First-principles data

DFT-LDA run on SnNbBa2O6 in #123 finished: volume = 13.8 Å³/atom
GGA-PBEsol run on InAl2NAs2 in P3m1 (remark: without LO-TO splitting) finished: highest zone-center phonon frequency = 668 cm-1
GGA-PBEsol run on GaNi2Mo in #123 finished: lowest optical phonon at the zone centre (negative if imaginary) = 143.4 cm⁻¹, resistivity from phonons at 300 K (in the basal plane) = 16.39 μΩ cm, resistivity from phonons at 300 K (along c) = 20.14 μΩ cm, electron-phonon coupling constant λ = 0.499, electrons' mean free path at 300 K = 5.272 nm
SevenNet-0 (machine-learned potential) run on CuCa in #63, lattice parameters set to SrCu values finished: lowest optical phonon at the zone centre (negative if imaginary) = 85.50 cm⁻¹
SevenNet-0 (machine-learned potential) run on Zr3Pb in Cmcm (remark: doubtful) finished: lowest optical phonon at the zone centre (negative if imaginary) = 57.31 cm⁻¹
GGA-PBEsol run on MoHgO4 in #15 finished: highest zone-centre vibration of the computed cell = 911.1 cm⁻¹
rev-vdW-DF2 run on RhCuTe4 in P2/m, +1.6% uniaxial strain along [100], other dimensions held finished: density of states within about 0.2 eV of the Fermi level = 0.306 states/eV per atom
GGA-PBEsol run on Rb2K2LiF5 in #12 (remark: doubtful) finished: hole mass (harmonic mean over directions) = 5.423 m_e
DFT-LDA run on Ti3TaCN3 in #99 (remark: doubtful: it includes the strain energy of another functional's geometry) finished: formation energy = -1.70 eV/atom
HISS run on PtSrBa in #107, lattice parameters set to BaSrCu values finished: density of states within about 0.2 eV of the Fermi level = 0.530 states/eV per atom
AM05 run on PdPtYLa in #38 finished: density of states within about 0.2 eV of the Fermi level = 0.661 states/eV per atom, mean Fermi velocity = 4.736 10⁵ m/s
GGA-PBEsol run on ScAlN2 in R3m, +3% biaxial strain in the (0001) plane finished: lowest optical phonon at the zone centre (negative if imaginary) = 178.2 cm⁻¹, mean lattice thermal conductivity at 300 K = 52.28 W/(m K), lattice thermal conductivity across the c axis at 300 K = 57.89 W/(m K), lattice thermal conductivity along the c axis at 300 K = 41.05 W/(m K), mean lattice thermal conductivity at 300 K with a single isotope of each element = 52.31 W/(m K)
GGA-PBEsol run on Mg2GeO4 in I-42d finished: shear modulus (Hill average) = 34.37 GPa, Young's modulus (Hill average) = 88.20 GPa, elastic constant C11 = 90.98 GPa, elastic constant C12 = 67.95 GPa, elastic constant C13 = 46.88 GPa, elastic constant C33 = 104.3 GPa; vs experiment: Mg2GeO4 (spinel, Fd-3m): shear modulus 110 GPa (single crystal, 298 K)
GGA-PBEsol run on Ga4PAsSb2 in P-4m2 finished: volume = 24.8 Å³/atom
SCAN+rVV10 run on Sn2Co in #225, -1% (001) biaxial strain finished: volume = 18.7 Å³/atom; vs experiment: unstrained Sn2Co (I4/mcm): volume 18.42 Å³/atom (diffraction)
r2SCAN meta-GGA run on Sr2CAs2ClBr in #8, -1.5% [010] uniaxial strain, lateral dimensions fixed finished: lowest optical phonon at the zone centre (negative if imaginary) = 38.82 cm⁻¹